{"formula": "LiPdGa₂", "sg": "Fm3̄m, cubic", "xc": "DFT (PBEsol)", "remark": "doubtful: two programs disagree under PBEsol", "λe-ph": 0.432}
{"formula": "AuAsTe₄", "sg": "C2/m, monoclinic", "xc": "hybrid DFT (HSE06)", "volume per atom [A^3/atom]": 26.4}
{"formula": "MgAg₂SnS₄", "sg": "I4̄, tetragonal", "xc": "vdW-DF3-opt2", "volume per atom [A^3/atom]": 23.7}
{"formula": "In₂ZrF₆", "sg": "C2/m, monoclinic", "case": "+1% uniaxial strain parallel to [100]", "xc": "DFT (r2SCAN)", "lowest zone-center optical phonon frequency (negative if imaginary) [1/cm]": 30.34, "n_avg (long-wavelength limit, mean over directions)": 1.778}
{"formula": "VCr₃B₈", "sg": "P6/mmm, hexagonal", "xc": "PBEsol+DMFT", "calculated band-gap energy [eV]": 0.00}
{"formula": "LaScNi₂Ga₂", "sg": "P3̄m1, trigonal", "xc": "SOGGA", "electronic density of states near the Fermi level (within about 0.2 eV) [states/eV per atom]": 0.775}
{"formula": "Ta₅Al", "sg": "Cmmm, orthorhombic", "xc": "DFT (r2SCAN)", "electronic density of states near the Fermi level (within about 0.2 eV) [states/eV per atom]": 0.930}
{"formula": "Mg3AgGa2Al3", "sg": "P-62m", "xc": "r2SCAN+SOC", "electronic density of states near the Fermi level (within about 0.2 eV) [states/eV per atom]": 0.329}
{"formula": "AgIrS₂", "sg": "R3̄m, rhombohedral", "xc": "MACE-MPA-0 (machine-learned potential)", "bulk modulus B [GPa]": 82}
{"formula": "KTaO3", "sg": "Pm-3m", "case": "+5.4% shear strain between [001] and [110]", "observed": "unstrained KTaO3 (Pm-3m): highest zone-centre phonon = 543 cm⁻¹ (powder, 300 K, infrared reflectivity)", "xc": "DFT (PBEsol)", "remark": "without LO-TO splitting", "top zone-centre optical mode [1/cm]": 551}
{"formula": "Ni3PtN", "sg": "Pm-3m", "xc": "DFT (PBEsol)", "Poisson's ratio νH in the Hill approximation": 0.369, "polycrystalline P-wave velocity [km s⁻¹]": 5.449, "transverse wave speed cT in a polycrystalline solid [km s⁻¹]": 2.479, "Debye characteristic temperature from elastic data [K]": 379.6}
{"formula": "BaMg2Ge2", "sg": "I4/mmm", "case": "on the lattice of BaMg2Au2", "xc": "BEEF-vdW", "electronic density of states near the Fermi level (within about 0.2 eV) [states/eV per atom]": 0.583}
{"formula": "CsIrO₂", "sg": "P3̄m1, trigonal", "xc": "r2SCAN+D3(BJ)-ATM", "volume per atom [A^3/atom]": 15.4}
{"formula": "B19 TiPt", "sg": "Pmma", "case": "+4.5% uniaxial strain along [001], other dimensions held", "xc": "DFT (r2SCAN)", "electronic density of states near the Fermi level (within about 0.2 eV) [states/eV per atom]": 0.879, "avg. Fermi velocity vF [10⁵ m/s]": 3.687, "strain-induced change in total energy [meV/atom]": 29.84, "tension-positive uniaxial stress [GPa]": 12.66}
{"formula": "dipotassium ditelluride (KTe)", "sg": "P6₃/mmc, hexagonal", "xc": "hybrid DFT (HSE06)", "calculated band-gap energy [eV]": 1.50}
{"formula": "MgCd₂S₃", "sg": "P3̄m1, trigonal", "case": "+4.5% equibiaxial strain in (0001)", "xc": "DFT (r2SCAN)", "calculated band-gap energy [eV]": 1.29}
{"formula": "Ga4P2AsSb", "sg": "P-42m", "xc": "DFT (PBEsol)", "bulk modulus B [GPa]": 71}
{"formula": "InSb₃N₂As₂", "sg": "P3m1, trigonal", "xc": "hybrid DFT (HSE06)", "remark": "without LO-TO splitting", "top zone-centre optical mode [1/cm]": 566}
{"formula": "Sc₂AlN₃", "sg": "P2/m, monoclinic", "xc": "DFT (PBEsol)", "bulk modulus B [GPa]": 221}
{"formula": "WInO₄", "sg": "Cmmm, orthorhombic", "xc": "hybrid DFT (HSE06)", "calculated band-gap energy [eV]": 0.00}
{"formula": "ordered CdS₀.₆₂₅Te₀.₃₇₅", "sg": "P3m1, trigonal", "xc": "DFT (r2SCAN)", "remark": "without LO-TO splitting", "top zone-centre optical mode [1/cm]": 286}
{"formula": "ScAlO3", "sg": "R3c", "xc": "DD-RSH-CAM", "calculated band-gap energy [eV]": 8.35}
{"formula": "NaLi2TlI4", "sg": "Cmmm", "xc": "DFT (PBEsol)", "mh* (harmonic average over directions) [mₑ]": 1.088, "maximum zone-centre vibrational frequency of the computational cell [1/cm]": 214.6}
{"formula": "MgCu₅", "sg": "Cmmm, orthorhombic", "case": "lattice fixed to that of MgNi₅", "xc": "DFT (r2SCAN)", "lowest zone-center optical phonon frequency (negative if imaginary) [1/cm]": 172.0}
{"formula": "GaAl2P2As", "sg": "P3m1", "case": "+1.5% biaxial strain in the (0001) plane", "xc": "PBEsol+SOC", "calculated direct band gap [eV]": 1.313}
{"formula": "Mo₂H", "sg": "C2/m, monoclinic", "xc": "hybrid DFT (HSE06)", "calculated band-gap energy [eV]": 0.00}
{"formula": "TiAuAg₂", "sg": "I4/mmm, tetragonal", "case": "lattice fixed to that of ScAuAg₂", "xc": "optB88-vdW", "electronic density of states near the Fermi level (within about 0.2 eV) [states/eV per atom]": 1.068, "avg. Fermi velocity vF [10⁵ m/s]": 2.262, "spin polarization P close to the Fermi level [%]": 42.32, "maximum atom-resolved spin moment [Bohr magnetons]": 0.684}
{"formula": "FrKBr₂", "sg": "R3̄m, rhombohedral", "xc": "PET-MAD-S 1.6+D3(BJ) (machine-learned potential)", "bulk modulus B [GPa]": 13}
{"formula": "MgMnAu3Sn", "sg": "R3m", "xc": "DFT (PBEsol)", "remark": "not the ground state; doubtful: the cell and its end members may not have kept one structure", "ΔH_mix relative to MgMn₄Sn (F4̄3m) and MgAu₄Sn (F4̄3m) [meV/atom]": 11.75}
{"formula": "SbB₃As₄", "sg": "P4̄m2, tetragonal", "xc": "hybrid DFT (HSE06)", "electronic density of states near the Fermi level (within about 0.2 eV) [states/eV per atom]": 0.154}
{"formula": "ordered W₀.₅Mo₀.₅", "sg": "Cmmm, orthorhombic", "xc": "DFT (r2SCAN)", "electronic density of states near the Fermi level (within about 0.2 eV) [states/eV per atom]": 0.485, "avg. Fermi velocity vF [10⁵ m/s]": 8.079, "isotropic shear modulus μ (Hill approximation) [GPa]": 141.7, "polycrystalline Young's modulus (Hill) [GPa]": 366.6, "Poisson's ratio νH in the Hill approximation": 0.294, "polycrystalline P-wave velocity [km s⁻¹]": 5.753}
{"formula": "GdCuMnGe₂", "sg": "I4̄m2, tetragonal", "xc": "PET-OMat-S (machine-learned potential)", "volume per atom [A^3/atom]": 17.6}